{"formula": "magnesium mercury cadmium selenide (Mg2HgCdSe4)", "sg": "No. 121", "xc": "r2SCAN+rVV10 shifted to the HSE06 gap", "long-wavelength limit of the optical refractive index n∞": 2.39, "ε∞": 5.73, "589 nm refractive index": 2.71, "birefringence Δn at long wavelengths": 0.006, "double refraction for 589 nm light": 0.035, "direct optical absorption onset E_onset at 1 μm⁻¹ [eV]": 2.01}
{"formula": "neodymium iridium oxide (Nd3IrO7)", "sg": "No. 14", "xc": "r2SCAN shifted to the HSE06 gap", "long-wavelength limit of the optical refractive index n∞": 2.34, "ε∞": 5.47, "589 nm refractive index": 2.48, "birefringence Δn at long wavelengths": 0.116, "double refraction for 589 nm light": 0.151, "direct optical absorption onset E_onset at 1 μm⁻¹ [eV]": 1.91}
{"formula": "cesium sodium lead chloride (CsNaPb2Cl6)", "sg": "No. 146", "xc": "r2SCAN+rVV10 shifted to the HSE06 gap", "long-wavelength limit of the optical refractive index n∞": 1.89, "ε∞": 3.55, "589 nm refractive index": 1.95, "birefringence Δn at long wavelengths": 0.004, "double refraction for 589 nm light": 0.008, "Vd": 18}
{"formula": "yttrium manganese protactinium oxide (YMnPaO6)", "sg": "No. 149", "xc": "r2SCAN+U shifted to the HSE06 gap", "long-wavelength limit of the optical refractive index n∞": 2.27, "ε∞": 5.13, "589 nm refractive index": 2.37, "birefringence Δn at long wavelengths": 0.014, "double refraction for 589 nm light": 0.009, "Vd": 16}
{"formula": "calcium zinc manganese oxide (Ca3ZnMnO6)", "sg": "No. 167", "xc": "r2SCAN+U shifted to the HSE06 gap", "long-wavelength limit of the optical refractive index n∞": 2.05, "ε∞": 4.20, "589 nm refractive index": 2.11, "birefringence Δn at long wavelengths": 0.070, "double refraction for 589 nm light": 0.079, "Vd": 24}
{"formula": "BaSn(BO3)2", "sg": "No. 148", "xc": "r2SCAN shifted to the HSE06 gap", "long-wavelength limit of the optical refractive index n∞": 1.71, "ε∞": 2.93, "589 nm refractive index": 1.73, "birefringence Δn at long wavelengths": 0.058, "double refraction for 589 nm light": 0.062, "Vd": 60}
{"formula": "C4H12N2S2Zn", "sg": "C2/c", "xc": "r2SCAN+rVV10 shifted to the HSE06 gap", "long-wavelength limit of the optical refractive index n∞": 1.75, "ε∞": 3.06, "589 nm refractive index": 1.78, "birefringence Δn at long wavelengths": 0.049, "double refraction for 589 nm light": 0.051, "Vd": 37}
{"formula": "magnesium chromium vanadium oxide (Mg14CrVO16)", "sg": "No. 123", "xc": "r2SCAN+U shifted to the HSE06 gap", "long-wavelength limit of the optical refractive index n∞": 1.72, "ε∞": 2.96, "589 nm refractive index": 1.74, "birefringence Δn at long wavelengths": 0.009, "double refraction for 589 nm light": 0.010, "Vd": 62}
{"formula": "ferberite (FeWO4)", "sg": "P2/c", "xc": "r2SCAN+U shifted to the HSE06 gap", "long-wavelength limit of the optical refractive index n∞": 2.31, "ε∞": 5.36, "589 nm refractive index": 2.46, "birefringence Δn at long wavelengths": 0.162, "double refraction for 589 nm light": 0.202, "direct optical absorption onset E_onset at 1 μm⁻¹ [eV]": 2.45, "measured": "refractive index = 2.4 (ferberite, at 671 nm)"}
{"formula": "lanthanum cadmium platinum oxide (La2CdPtO6)", "sg": "No. 14", "xc": "r2SCAN shifted to the HSE06 gap", "long-wavelength limit of the optical refractive index n∞": 2.25, "ε∞": 5.05, "589 nm refractive index": 2.32, "birefringence Δn at long wavelengths": 0.048, "double refraction for 589 nm light": 0.054, "Vd": 22}
{"formula": "lithium europium hafnium fluoride (Li2EuHfF8)", "sg": "No. 82", "xc": "r2SCAN shifted to the HSE06 gap", "long-wavelength limit of the optical refractive index n∞": 1.53, "ε∞": 2.34, "589 nm refractive index": 1.55, "birefringence Δn at long wavelengths": 0.019, "double refraction for 589 nm light": 0.028, "Vd": 22}
{"formula": "titanous chloride", "sg": "No. 12", "xc": "r2SCAN+U+rVV10 shifted to the HSE06 gap", "long-wavelength limit of the optical refractive index n∞": 1.93, "ε∞": 3.73, "589 nm refractive index": 2.00, "birefringence Δn at long wavelengths": 0.138, "double refraction for 589 nm light": 0.185, "direct optical absorption onset E_onset at 1 μm⁻¹ [eV]": 2.66, "measured": "TiCl3 (P63/mcm): refractive index = 1.85 (at 700 nm, optical interference during film growth)"}